cubic tantalum germanide (TaGe) (space group P2_13) | PBEsol | magnetic moment per atom 0.0 μB/atom
tetragonal sodium zinc indium telluride (NaZn2InTe4) (space group I-42m) | HSEsol | enthalpy of formation -0.6 eV/atom
monoclinic strontium tungsten oxide (Sr5W3O14) (space group Cc) | HSE06 | volume 14 A^3/atom
hexagonal rubidium telluride (RbTe) (space group P6_3/mmc) | vdW-DF-cx | magnetic moment per atom 0.0 μB/atom
monoclinic magnesium cadmium telluride (Mg2CdTe3) (space group Cc) | phonons at Γ and the response to a field (r2SCAN+rVV10) | AMSET input static dielectric constant ε0 8.1 | ħω_po 27 meV
Ga2Te3 (space group Cc) | r2SCAN | LTC in the direction of easiest heat flow at 300 K from the phonon Boltzmann equation at the r2SCAN level 3.82 W/mK
hexagonal Nb4H3Se2S6 (space group P6_3/mmc) | optB88-vdW | volume 17 A^3/atom
hexagonal Sc2SbTe (space group P6_3/mmc) | r2SCAN+rVV10 | r2SCAN full-QHA average linear CTE at 300 K 12.0 ×10⁻⁶ K⁻¹ | percentage of the positive CTE contribution offset by negative-Grüneisen modes at 300 K (r2SCAN) 0.00 %
tetragonal silver indium gallium telluride (Ag2InGaTe4) (space group I-4) | HSE06 | calculated bandgap 1.1 eV; vs lab value: AgGa0.5In0.5Te2 (alloy, I-42d): band gap = 1.14 eV (film, optical absorption)
orthorhombic CaZn intermetallic (space group Cmcm) | r2SCAN, for the best-conducting or the mean polarisation (remark: above a zero of ε1 at 3.92 eV that is too damped to count) | energy of the first plasmon for the polarisation of highest conductivity or averaged over polarisations 10.62 eV
hexagonal ordered In0.25Ga0.75Se (space group P6_3mc) | r2SCAN | enthalpy of formation -0.7 eV/atom
chalcopyrite ZnSnAs2 (space group I-42d) | rev-vdW-DF2 | magnetic moment per atom 0.0 μB/atom
monoclinic barium phosphide (BaP2) (space group P2_1/c) | r2SCAN+rVV10 | volume 27 A^3/atom
orthorhombic lanthanum iron oxide (La3FeO6) (space group Cmc2_1) | derived from displacements and Berry phases for the dielectric response (r2SCAN) | mean polar phonon frequency 197 cm^-1
double perovskite Ca2MgWO6 | r2SCAN+rVV10 | ρ_calc 5.57 g/cm³ | energy above the convex hull of competing phases -33 meV per atom | atomisation energy per atom 6.24 eV/atom
LaRhSi (space group P213) | r2SCAN+rVV10 | volume 22 A^3/atom
trigonal lead lanthanum chloride (Pb2La4Cl3) (space group P-3m1) | rev-vdW-DF2 | enthalpy of formation -1.4 eV/atom
monoclinic lutetium molybdenum oxide (LuMoO4) (space group C2/c) | r2SCANh | magnetic moment per atom 0.0 μB/atom
trigonal ordered Mg0.8Cd0.2Se (space group P3m1) | strained cells' levels (r2SCAN, without spin-orbit coupling) | electron deformation potential 3.1 eV
orthorhombic magnesium zirconium oxide (MgZr2O5) (space group Cmcm), (023) facet | r2SCAN | surface energy 1.1 J/m2
orthorhombic niobium cobalt silicide (NbCoSi) (space group Pnma) | PBEsol | resistivity ρ at 300 K 52 μΩ-cm
orthorhombic yttrium molybdenum oxide (Y2Mo3O12) (space group Pba2) | HSE06 | enthalpy of formation -2.6 eV/atom
monoclinic cadmium beryllium telluride (Cd2BeTe3) (space group Cc) | HSE06 | calculated direct band gap 2.26 eV
triclinic magnesium titanium nitride (Mg4TiN4) (space group P-1), (010) facet | r2SCAN | surface energy 1.6 J/m2